DFT results

1. Sn₅Si₃ (P4̄m2, tetragonal): DFT-PBEsol wavenumber of the lowest-lying optical phonon at the Brillouin zone centre (negative if imaginary) 30.50 1/cm
2. YMnSb₂ (P4/nmm, tetragonal): DFT-HSE06 magnetic moment 0.07 Bohr magnetons per atom
3. C₃H₁₂GaN (R3m, rhombohedral): HSE06+D3 electron effective mass 2.67 m₀
4. Y₂NbVO₈ (I4̄m2, tetragonal): r2SCAN0 calculated lowest direct bandgap 6.091 eV
5. La3Ga5SnO14 (P321), -1% biaxial strain in the (0001) plane: DFT-r2SCAN volume 13.2 Å³/atom; vs expt.: unstrained La3Ga5SnO14 (P321): volume 13.19 Å³/atom (diffraction)
6. SnSi6C7 (Imm2): DFT-PBEsol electron effective mass 0.29 m₀
7. CuTi₂Sb₃ (P4̄m2, tetragonal): PET-OMAD-S (machine-learned potential) volume 19.2 Å³/atom; vs expt.: volume 22.18 Å³/atom (diffraction)
8. CuCo₂Al₃ (I4/mmm, tetragonal): DFT (LDA) density of electronic states g(E) within roughly 0.4 eV on either side of the Fermi level 0.489 states/eV per atom
9. PdIn2 (I4/mcm): DFT-PBEsol bulk modulus 93 GPa
10. Pt3HgIn2 (P4/mmm), +4.5% biaxial strain in the (001) plane: PET-OMAD-S (machine-learned potential) elastic strain energy 3.874 meV atom⁻¹, average in-plane stress (tensile positive) 0.443 GPa
11. C12H8O4S4 (C2221), -1.2% biaxial strain in the (001) plane: rVV10 (remark: doubtful) hole conductivity effective mass (directional harmonic mean) 9.313 m₀
12. RhCuF₆ (C2/m, monoclinic), C2/m order with 100% unlike pairs: r2SCAN+rVV10 volume 12.2 Å³/atom
13. La₂Mo₂C₃ (C2/m, monoclinic): vdW-DF2 density of electronic states g(E) within roughly 0.2 eV on either side of the Fermi level 0.444 states/eV per atom
14. AuCuBi₂O₂S₂ (P4̄m2, tetragonal), on the lattice of AgCuBi2O2S2: HSE06+D3(BJ) calculated lowest direct bandgap 1.415 eV, median optical excitation energy 5.125 eV
15. Pb3Si5C6Ge2 (P3m1): r2SCAN-L density of electronic states g(E) within roughly 0.4 eV on either side of the Fermi level 0.229 states/eV per atom
16. C₆H₈Cl₄Hg₂N₂ (P1̄, triclinic): HSE06+D3(BJ) volume 13.9 Å³/atom; vs expt.: volume 13.95 Å³/atom (100 K, diffraction)
17. BeHg₅S₄Te₂ (P3m1, trigonal), on the lattice of BeCd5S4Te2: DFT-PBEsol calculated band gap Eg 0.00 eV
18. ZrAgGa (P6₃/mmc, hexagonal): PET-OMat-S (machine-learned potential) E_form -0.32 eV/atom
19. Ba2Ca2SbBiS (I4mm): DFT-PBEsol electron effective mass 0.16 m₀
20. YZnIn₂ (P4/nmm, tetragonal): PET-OMAD-S (machine-learned potential) wavenumber of the lowest-lying optical phonon at the Brillouin zone centre (negative if imaginary) 44.69 1/cm
21. SrLa₂TaO₆ (R3̄, rhombohedral): LAK density of electronic states g(E) within roughly 0.2 eV on either side of the Fermi level 0.468 states/eV per atom
22. LaPdAs (P6̄m2, hexagonal): LAK density of electronic states g(E) within roughly 0.2 eV on either side of the Fermi level 0.262 states/eV per atom, average Fermi velocity 3.040 10⁵ m/s
23. dolomite-type MgCdC₂O₆, -3% uniaxial strain along [11-20]: DFT-PBEsol (remark: doubtful) hole conductivity effective mass (directional harmonic mean) 2.508 m₀
24. GeBi₂Sb₂S₇ (P3m1, trigonal): r2SCAN+rVV10 (remark: doubtful) hole conductivity effective mass (directional harmonic mean) 0.739 m₀
25. Cd₆Se₅Te (P3̄m1, trigonal): DFT-HSE06 (remark: doubtful: it includes the strain energy of another functional's geometry) E_form -0.55 eV/atom
26. Ga₇As₆Sb (R3m, rhombohedral), +2% biaxial strain in the (0001) plane: DFT-r2SCAN (0001) out-of-plane strain -0.822 %
27. Mg₂GaSbN₄ (Pmn2₁, orthorhombic): PET-MAD-S 1.6 (machine-learned potential) E_form -0.58 eV/atom
28. BaCaSnBiO₆ (F4̄3m, cubic), at 12 GPa: DFT-PBEsol volume 13.9 Å³/atom
29. W₃Hf₂Ta₃C₈ (P2/m, monoclinic): DFT-PBEsol E_form -0.50 eV/atom
30. KAlO2 (Pbca), -1.6% biaxial strain in the (001) plane: DD-r2SCANH calculated band gap Eg 8.34 eV
31. YFeB (P4/nmm, tetragonal), at 4 GPa: DFT-r2SCAN (remark: doubtful: it relaxed to a cell whose proportions differ from the given one's by over 8%) magnetic moment 0.54 Bohr magnetons per atom
32. Rb₂Na₂Pb₄SbAs₃ (Cm, monoclinic), +2% biaxial strain in the (001) plane: DFT-r2SCAN (remark: doubtful) electron effective mass 0.28 m₀